Within HSE06, YScSi₄CN₆ (#186) is found to have a high-frequency dielectric constant of 5.31, an optical index n of 2.31, a birefringence magnitude of 0.061, a below-bandgap Fresnel reflectance of 0.156 and a high-frequency polarizability α∞ of 20.6 Å³ per formula unit.
Sr₃IrO₆ (#14) was studied in r²SCAN and HSE06, where its high-frequency dielectric constant equals 4.59, its ε_ion equals 11.6, its optical index n equals 2.14, its birefringence magnitude equals 0.048, its below-bandgap Fresnel reflectance equals 0.132 and its high-frequency polarizability α∞ equals 19.1 Å³ per formula unit.
Within r2SCAN, wolframite-type magnesium molybdate is found to have a high-frequency dielectric constant of 4.49, an ε_ion of 9.98, an optical index n of 2.12, a birefringence magnitude of 0.260, a below-bandgap Fresnel reflectance of 0.129 and a high-frequency polarizability α∞ of 8.38 Å³ per formula unit. When MgMoO4 (C2/m) is measured, the refractive index is 1.84 (powder, at 589 nm, greatest principal value, grain immersion in white light).
BaSe2F10 (C2/c) was studied in HSE06, where its high-frequency dielectric constant equals 2.45, its optical index n equals 1.57, its birefringence magnitude equals 0.100, its below-bandgap Fresnel reflectance equals 0.049 and its high-frequency polarizability α∞ equals 14.1 Å³ per formula unit.